compound & space group & case & functional & remark & V/N [Å³ per atom] & experimental value \\
\hline
AlB3N4 & #44 & at 8 GPa & PBE+D3(BJ) & - & 8.5 & - \\
V3Na2Cl8 & #166 & - & DFT-PBEsol & not the ground state & 22.1 & - \\
ordered SnS0.25Se0.75 & #6 & at 6 GPa & rev-vdW-DF2 & - & 23.4 & - \\
ZrReS2Te2 & P-6m2 & at 2 GPa & r²SCAN+rVV10 & - & 22.0 & - \\
wurtzite GaSb & #186 & - & PBEsol+D3(BJ) & - & 27.6 & - \\
BAlSb2 & #156 & - & DFT (LDA) & - & 23.1 & - \\
L21 SnMgNi2 & - & - & SevenNet-l3i5 (machine-learned potential) & - & 14.6 & volume = 14.17 Å³/atom (diffraction) \\
Sn2AuCu3Ag2 & #6 & +1% biaxial strain in the (001) plane & DFT (LDA) & - & 15.8 & - \\